Compound, Symmetry, Case, Method, Longitudinal speed of sound in a polycrystal [km/s], Transverse speed of sound in a polycrystal [km/s], Elastic Debye temperature [K], experiment
cubic Laves phase LuAl2, "Fd-3m, #227", at the lattice parameters of ScAl2, PET-OMat-S (machine-learned potential), 5.581, 3.409, 426.0, "unstrained LuAl2 (Fd-3m): Debye temperature 384 K (calorimetric, low-temperature heat capacity)"